Simulation summary

formula & space group & case & method & remark & result & experiment \\
\hline
Bi$_2$GeTe$_4$ & - & ultrathin sheet, ε$_{biax}$ = +1% in plane & PBEsol & doubtful & ionization energy 5.28 eV & - \\
blue gold (AuIn$_2$) & - & - & PBEsol & - & volume 23.1 Å³/atom & volume 22.91 Å³/atom (diffraction) \\
ferroelectric LiTaO3 & R3c & - & PBEsol & without LO-TO splitting & highest zone-center phonon frequency 906 cm-1 & - \\
AlGaLu$_2$O$_6$ & No. 146 & - & PBE0@PBE & - & calculated band gap 6.47 eV & - \\
SrLaGaO$_4$ (strontium lanthanum gallate) & No. 107 & -1.5% biaxial strain parallel to (100) & PBEsol & - & calculated smallest direct gap 3.503 eV & - \\
Al$_6$CoNiRu & No. 156 & - & r2SCAN & - & density of states within about 0.2 eV of the Fermi level 0.492 states/eV per atom & - \\
Re$_2$SSe$_2$Te & No. 156 & - & WC & - & density of states within about 0.2 eV of the Fermi level 0.817 states/eV per atom & - \\
TaMoN & R3m & - & PET-OMAD-S (machine-learned potential) & - & volume 12.4 Å³/atom & TaMoN (P4/nmm): volume 12.34 Å³/atom (diffraction) \\
LiScHfZrO6 & I-4 & - & PBE & - & calculated smallest direct gap 3.138 eV & - \\
orthorhombic MgSiN2 & Pna21 & - & HSE06+D4 & - & calculated smallest direct gap 5.944 eV & MgSiN2 (Pna21): smallest direct gap 6.35 eV (film, optical transmittance) \\
BaHf$_2$O$_6$Sr & No. 25 & +2% biaxial strain parallel to (100) & PBEsol & doubtful & hole mass (harmonic mean over directions) 1.365 m_e & - \\
Pt$_3$Si$_8$Ta$_5$ & No. 6 & - & WC & - & density of states within about 0.4 eV of the Fermi level 0.394 states/eV per atom & - \\
AgAs$_2$CaCo & No. 119 & -2.25% biaxial strain parallel to (110) & PBE & not the ground state & density of states within about 0.2 eV of the Fermi level 0.640 states/eV per atom; spin polarisation near the Fermi level -50.13 %; largest spin moment on one atom 1.083 μB & - \\
Mg$_3$Na$_2$Te$_4$ & No. 215 & - & LDA & - & formation energy -0.79 eV/atom & - \\
ordered CdS$_{0.5}$Te$_{0.5}$ & No. 160 & - & MACE-MPA-0 (machine-learned potential) & - & shear modulus (Hill average) 13.68 GPa; Young's modulus (Hill average) 36.85 GPa; elastic constant C11 62.30 GPa; elastic constant C12 29.44 GPa; elastic constant C13 27.01 GPa; elastic constant C33 69.22 GPa & - \\
H$_2$KO$_3$PTe & No. 8 & +2.4% [010] uniaxial strain & PET-MAD-S 1.6 (machine-learned potential) & - & energy relative to the unstrained cell 1.090 meV/atom; uniaxial stress, positive in tension 0.875 GPa & - \\